Calculated properties

We ran DFT-LDA on W₂SSeTe₂ (P3m1) (+1.5% biaxial strain in the (0001) plane) and found that its calculated minimum direct band gap is 1.035 eV. We ran B3LYP on Pb₂HfTiO₆ (Pmm2) and found that its calculated minimum direct band gap is 4.000 eV. When In₃Al₅P₈ (P3m1) is calculated with r2SCAN meta-GGA, the calculated minimum direct band gap is 1.796 eV. When Mg₃Sb₂ (P-3m1) is calculated with r²SCAN+SOC, the calculated minimum direct band gap is 1.623 eV. We ran GGA-PBEsol on LaBiAl2O6 (I-42m) (+2.4% biaxial strain in the (001) plane) and found that its calculated minimum direct band gap is 2.401 eV. When Y₃AlO₆ (Cm) is calculated with GGA-PBE, the calculated minimum direct band gap is 3.523 eV. We ran DFT-LDA on TaSbO5 (I4mm) and found that its calculated minimum direct band gap is 1.862 eV. We ran GW (G0W0@PBE) on Al2PAs (R3m) (+1% uniaxial strain along [0001]) and found that its calculated minimum direct band gap is 2.952 eV. Experimentally, Si3N4 (c (cubic), Fd-3m) has a band gap of 4.8 eV. We ran WC on beta-Si3N4 (P63/m) (started as P63/m) and found that its calculated minimum direct band gap is 4.403 eV. Measurements on unstrained SiC (cubic, F-43m) find a smallest direct gap of 6.0 eV (300 K). We ran GW (G0W0@PBEsol) on 3C-SiC (F-43m) (+1.5% uniaxial strain along [110], other dimensions held) and found that its calculated minimum direct band gap is 5.419 eV. When In2AlGaO6 (R3) is calculated with HSE06@PBE, the calculated minimum direct band gap is 3.630 eV. Experimentally, HfSe2 (P-3m1) has a smallest direct gap of 2.02 eV (1T, reflectivity). When CdI2-type HfSe₂ is calculated with rev-vdW-DF2, the calculated minimum direct band gap is 1.495 eV. We ran PBE0 on Sr2ScTaO6 (R-3) and found that its calculated minimum direct band gap is 5.965 eV. As measured, MgZnO2 (alloy, P63mc) has a band gap of 4.5 eV (film). When MgZnO₂ (P4/mmm) (-0.75% biaxial strain in the (100) plane) is calculated with GW (G0W0@PBE), the calculated minimum direct band gap is 4.260 eV. We ran PW91 on an isolated sheet of SbAsN₂ (+2.25% biaxial strain in its plane) and found that its calculated minimum direct band gap is 1.718 eV. We ran revPBE on a sheet of Ge2SSe (+2.4% biaxial strain in its plane) (remark: doubtful: it relaxed to a cell whose proportions differ from the given one's by over 8%) and found that its calculated minimum direct band gap is 2.016 eV. We ran rev-vdW-DF2 on Mg₃GeO₄ (Cm) (at 3 GPa) and found that its calculated minimum direct band gap is 2.638 eV. As measured, SrTe (Fm-3m) has a smallest direct gap of 3.6 eV (optical spectroscopy). We ran GW (G0W0@PBE) on rock-salt SrTe (Fm-3m) and found that its calculated minimum direct band gap is 3.490 eV. We ran GGA-PBE on BaCdF₂Cl₂ (R-3m) and found that its calculated minimum direct band gap is 2.921 eV. We ran HSE06@PBE on BeCd3O4 (P3m1) and found that its calculated minimum direct band gap is 1.459 eV. When Sc₂InAlN₄ (I-4m2) (+0.8% biaxial strain in the (100) plane) is calculated with GW (G0W0@PBEsol), the calculated minimum direct band gap is 2.823 eV. As measured, ZrO2 (monoclinic, P21/c) has a smallest direct gap of 5.3 eV (electron energy loss spectroscopy). We ran HSE06@PBE on cubic ZrO2 (Fm-3m) and found that its calculated minimum direct band gap is 5.740 eV. Experiment gives unstrained CdTe (β, F-43m) a band gap of 1.44 eV (300 K). We ran PBE0 on zinc-blende CdTe (F-43m) (-1.2% uniaxial strain along [110]) and found that its calculated minimum direct band gap is 1.931 eV. We ran PBE+D3(BJ) on InGaS2 (P3m1) and found that its calculated minimum direct band gap is 0.953 eV.